Calculated properties

We ran PBE on a neutral Al vacancy in Sc4IrCuAl2 [R-3m] (under +0.5% of biaxial strain in the (0001) plane ({111} on the underlying cubic axes), 32-atom cell) and found that its DOS within ~0.4 eV of E_F is 0.650 states/eV per atom.
We ran PBE on SnHf₂GeO₈ [Immm] and found that its direction-averaged hole mass m_h (harmonic mean) is 1.653 m₀.
When ordered Ba₀.₂₅Sr₀.₇₅Pb [Cm] is calculated with PBE, the average volume per atom is 38.7 Å^3/atom.
We ran PBE on a (101̄0) slab of Sc₂LuN₃ [P3̄m1] (film thickness 11.2 Å) and found that its calculated band-gap energy is 0.00 eV.
When TiKRbCl₆ [F4̄3m] is calculated with HSE06, the calculated maximum gap around the Fermi energy is 3.432 eV and the calculated energy gap between occupied and unoccupied states is 3.432 eV.
We ran PBEsol on lanthanum on the yttrium site (LaY) in AlYO₃ [Imma] (site fraction 1/8) and found that its ΔE_sub is 0.20 eV.
When the (101) surface of Bi2O2Se [I4/mmm] (7.4 Å film) is calculated with r2SCAN+D4, the ionization energy is 4.90 eV. Measurements on Bi2O2Se (I4/mmm) find an ionisation energy of 5.1 eV (n-type, valence band level).
We ran optB86b-vdW on a (110) slab of InLi [Pm3̄m] (film thickness 4.7 Å) and found that its work function Φ is 3.61 eV.
We ran PET-OMAD-S (machine-learned potential) on the (11-20) surface of LaYO3 [P-3m1] (3.8 Å film) and found that its γ_surf is 0.92 J/m^2.
We ran revTPSS on germanium on the nitrogen site (GeN) (site 2 of 4) in α-Si₃N₄ (site fraction 1/16) (remark: doubtful: it includes the strain energy of another functional's geometry) and found that its ΔE_sub is 6.76 eV.
We ran PBE+D3(BJ) on a 2D slab of 3R-WS₂ (layer count 3) and found that its CBM effective mass is 0.64 m₀.
When boron on the silicon site (BSi) in C40 MoSi₂ (site fraction 1/18) is calculated with PBEsol, the ΔE_sub is 1.31 eV.
When α-B₆O is calculated with r2SCAN, the average volume per atom is 7.3 Å^3/atom. Measurements on it find a volume of 7.34 Å³/atom (diffraction).
We ran PBE on a (010) slab of TiWSi₂ [P6̄m2] (film thickness 5.9 Å) and found that its ⟨d_NN⟩ is 2.508 Å, its slab thickness between the outermost nuclei is 4.575 Å and its minimum interatomic distance is 2.471 Å.
When copper on the platinum site (CuPt) in PtK₂S₂ [C2/m] (site fraction 1/7) is calculated with HSEsol, the calculated energy gap between occupied and unoccupied states is 1.622 eV, the M_tot per cell is 1 μ_B and the highest spin magnetic moment among all atomic sites is 0.402 μ_B.
When ordered Hf₀.₂₅Ti₀.₇₅Si₂ [Amm2] is calculated with PET-MAD-S 1.6 (machine-learned potential), the G_H is 98.26 GPa, the E_VRH is 236.3 GPa and the Poisson's ratio from the Hill-averaged bulk and shear moduli is 0.202.